{"compound": "Au2In2SnSb", "space_group": "P-4m2", "method": "MACE-MPA-0 (machine-learned potential)", "c44 [GPa]": 3.65}
{"compound": "CoZn5O6", "space_group": "P3m1", "method": "rigid-ion Morse (force field)", "c44 [GPa]": 42.53, "Hill-averaged Poisson ratio": 0.380, "longitudinal sound speed in the polycrystalline material [km s⁻¹]": 5.851, "transverse wave speed cT in a polycrystalline solid [km s⁻¹]": 2.575, "Debye temperature from elastic constants [K]": 381.4}
{"compound": "wurtzite BeTe", "space_group": "P63mc", "method": "DFT (LDA)", "atomic volume [Å³ per atom]": 21.3}
{"compound": "beta-SnF2", "method": "DFT-PBEsol", "remark": "without LO-TO splitting", "top zone-centre optical mode [cm⁻¹]": 413}
{"compound": "CsGeI3", "space_group": "P4/mbm", "measured": "CsGeI3 (R3m): band gap = 1.6 eV", "method": "DFT-r2SCAN", "remark": "doubtful: differences from other cells or methods may come from unequal k-meshes, smearings or other settings", "theoretical bandgap [eV]": 0.60}
{"compound": "ScNb3", "space_group": "P2/m", "system": "-2% uniaxial deformation along [100]", "method": "DFT-PBEsol", "near-Fermi-level density of states (DOS, window half-width ≈ 0.2 eV) [states/eV per atom]": 1.302, "longitudinal stress in uniaxial tension (+) or compression (−) [GPa]": -1.517}
{"compound": "Ga2NCl", "space_group": "P-6m2", "method": "DFT (LDA)", "average electron effective mass [m_e]": 0.69}
{"compound": "YAu2Cd", "space_group": "Fm-3m", "method": "DFT-PBEsol", "formation energy from the elements [eV per atom]": -0.68}
{"compound": "KYZr2O6", "space_group": "P4/mmm", "method": "MACE-MPA-0 (machine-learned potential)", "lowest zone-center optical phonon frequency (negative if imaginary) [cm⁻¹]": -168.5}
{"compound": "Al3AsSb2", "space_group": "P3m1", "method": "DFT-r2SCAN", "formation energy from the elements [eV per atom]": -0.34}
{"compound": "La5Pb3", "space_group": "P63/mcm", "measured": "formation enthalpy = -575.7 kJ/mol (direct isoperibol calorimetry)", "method": "DFT-PBE", "formation energy from the elements [eV per atom]": -0.56}
{"compound": "BaSrTi2O6", "space_group": "Amm2", "system": "-4.5% uniaxial strain along [001]", "measured": "BaSrTi2O6 (alloy, Pm-3m): smallest direct gap = 3.96 eV (film, optical transmittance)", "method": "WC", "theoretical minimum direct energy gap [eV]": 1.731}
{"compound": "YNbO4", "space_group": "P2_1", "measured": "YNbO4 (monoclinic fergusonite, C2/c): band gap = 4.55 eV (powder, UV-vis diffuse reflectance)", "method": "HSE06@PBE", "theoretical bandgap [eV]": 4.82}
{"compound": "MoSb2", "space_group": "Pnnm", "system": "+1.6% (001) biaxial strain", "method": "DFT-PBEsol", "remark": "doubtful", "near-Fermi-level density of states (DOS, window half-width ≈ 0.2 eV) [states/eV per atom]": 1.097, "elastic strain energy [meV/atom]": 2.947}
{"compound": "ordered InSe0.75S0.25", "space_group": "P3m1", "system": "+0.75% (0001) biaxial strain", "method": "PBE+D3(BJ)", "atomic volume [Å³ per atom]": 28.7}
{"compound": "Sc4InN5", "space_group": "Immm", "method": "PET-MAD-S 1.6 (machine-learned potential)", "atomic volume [Å³ per atom]": 11.6}
{"compound": "Co4GeSi3", "space_group": "R3", "system": "at 8 GPa", "method": "SevenNet-0 (machine-learned potential)", "atomic volume [Å³ per atom]": 10.8}
{"compound": "Mo2SSe3", "system": "sheet", "method": "DFT-PBEsol", "remark": "doubtful", "electron affinity [eV]": 4.04}
{"compound": "BC8 Si", "measured": "volume = 18.26 Å³/atom (diffraction)", "method": "PW91", "atomic volume [Å³ per atom]": 18.5}
{"compound": "LaOs4Sb12", "space_group": "Im-3", "measured": "a = 9.309 Å (filled skutterudite, powder X-ray diffraction)", "method": "DFT-PBE", "mass per unit volume [g/cm³]": 9.360, "mean nearest-neighbour (NN) spacing [angstrom]": 2.704, "cell parameter a [angstrom]": 9.427, "mean bond length between the Sb site and its 4 nearest neighbours [angstrom]": 2.823}
{"compound": "Zr2CTe2", "space_group": "I4/mmm", "method": "rev-vdW-DF2", "formation energy from the elements [eV per atom]": -0.54}
{"compound": "ordered In0.5Ga0.25Al0.25Sb", "space_group": "P-4m2", "method": "PBEsol+SOC", "theoretical bandgap [eV]": 0.00}
{"compound": "MnFeSn4", "space_group": "I422", "method": "DFT-r2SCAN", "theoretical bandgap [eV]": 0.00}
{"compound": "PbNdZnTaO6", "space_group": "F-43m", "system": "external pressure of 5 GPa", "method": "LAK", "net magnetic moment μ [μ_B/atom]": 0.32}
{"compound": "Al3PAsSb", "space_group": "P3m1", "method": "DFT (LDA)", "Debye temperature from elastic constants [K]": 372.1, "orientationally averaged effective hole mass (harmonic average) [m_e]": 0.246}
{"compound": "wurtzite Si0.5Ge0.5", "method": "rVV10", "remark": "doubtful: it includes the strain energy of another functional's geometry", "formation energy from the elements [eV per atom]": 0.06}
{"compound": "Cs4CaPb3Br12", "space_group": "Im-3m", "method": "HSE06@PBE", "theoretical minimum direct energy gap [eV]": 3.030}
{"compound": "MgCu4Sn", "space_group": "F-43m", "system": "-1% uniaxial strain along [110]", "method": "PET-OMat-S (machine-learned potential)", "atomic volume [Å³ per atom]": 14.6}
{"compound": "Co2Si", "space_group": "I4/mmm", "measured": "Co2Si (Pnma): volume = 10.89 Å³/atom (diffraction)", "method": "PET-OMat-S (machine-learned potential)", "atomic volume [Å³ per atom]": 10.7}
{"compound": "hexagonal Na3Sb", "space_group": "P63/mmc", "system": "+1.6% biaxial strain in the (0001) plane", "method": "DFT-PBE", "elastic strain energy [meV/atom]": 2.842, "average in-plane stress (σxx + σyy)/2 (tensile > 0) [GPa]": 0.861}
{"compound": "SiC", "space_group": "Imm2", "system": "-4.5% (001) biaxial strain", "method": "PET-OMat-S (machine-learned potential)", "elastic strain energy [meV/atom]": 55.90, "average in-plane stress (σxx + σyy)/2 (tensile > 0) [GPa]": -18.32}
{"compound": "MgZnSc4O8", "space_group": "F-43m", "method": "PBE+U", "average electron effective mass [m_e]": 0.56}